How well do first-principles methods describe Na2Pd(NO3)4 (P21/c)?

Volume. Calculations give 13.04 Å³/atom with DFT-r2SCAN. In the lab it is 13.06 Å³/atom (diffraction).